- NaAgF6 (R-3m, #166), under 1.5 GPa pressure: GGA-PBEsol average volume per atom 12.8 Å3/atom
- La2Cu (P-3m1, #164): GGA-PBEsol average volume per atom 28.0 Å3/atom
- Cs2NaGaCl6 (Fm-3m, #225): GGA-PBEsol average volume per atom 27.0 Å3/atom
- V2Cr3 (I4/mmm, #139), under biaxial strain of -0.5% in the (110) plane: r²SCAN average volume per atom 11.9 Å3/atom
- Rb2SeBr4I2 (C2/m, #12): BEEF-vdW average volume per atom 39.9 Å3/atom
- MgHgTh2N4 (Pmm2): r²SCAN average volume per atom 16.3 Å3/atom
- Mg2LaZn2 (I4/mmm, #139): vdW-DF2 average volume per atom 23.8 Å3/atom
- ordered BaZn2AlSi0.5Ge0.5 (Amm2, #38): vdW-DF3-opt2 average volume per atom 21.4 Å3/atom
- Cs3RbTe2 (P-4m2), +0.75% biaxial strain in the (001) plane: r²SCAN average volume per atom 58.6 Å3/atom
- Ba2CaAl (P4mm, #99): vdW-DF-C09 average volume per atom 38.2 Å3/atom
- Ba2MgAlBO6 (R3m): SevenNet-l3i5+D3(BJ) (machine-learned potential) average volume per atom 13.5 Å3/atom
- YCd2AsO6 (R3, #146): r2SCAN+D3(BJ) average volume per atom 12.0 Å3/atom
- Nb3VW2 (P3m1, #156): TM average volume per atom 16.3 Å3/atom
- ordered Zn0.5Hg0.5S (Pmn21, #31), under biaxial strain of -1.5% in the (001) plane: PET-OMAD-S (machine-learned potential) average volume per atom 23.0 Å3/atom
- ordered NaMg0.5Zn0.5As (P-4m2, #115): HSE average volume per atom 21.9 Å3/atom
- AlB2-type HfB2 (P6/mmm): GGA-PBEsol average volume per atom 9.7 Å3/atom [lab value: volume 9.90 Å³/atom (diffraction)]
- Ge2Sn5Si (Cmm2), -1.5% biaxial strain in the (001) plane: HSE average volume per atom 31.0 Å3/atom
- BN (P-6m2, #187), under uniaxial strain of +1.5% in the [0001] direction: vdW-DF-cx average volume per atom 8.7 Å3/atom [lab value: unstrained BN (F-43m): volume 5.91 Å³/atom (diffraction)]
- YCuS2 (Cm): r²SCAN average volume per atom 20.2 Å3/atom [lab value: YCuS2 (Pnma): volume 21.06 Å³/atom (diffraction)]
- LaYInZn (F-43m): AM05 average volume per atom 25.9 Å3/atom
- MgCdSTe (R3m): DFT-LDA average volume per atom 27.4 Å3/atom
- zinc-blende Si0.5Ge0.5, under biaxial strain of +1.2% in the (110) plane: GFN1-xTB (tight binding) average volume per atom 23.5 Å3/atom
- Rh2CuAl (P4mm): r2SCAN+rVV10 average volume per atom 13.0 Å3/atom
- NbW2Ir3 (P4/mmm, #123): r2SCAN+SOC average volume per atom 15.2 Å3/atom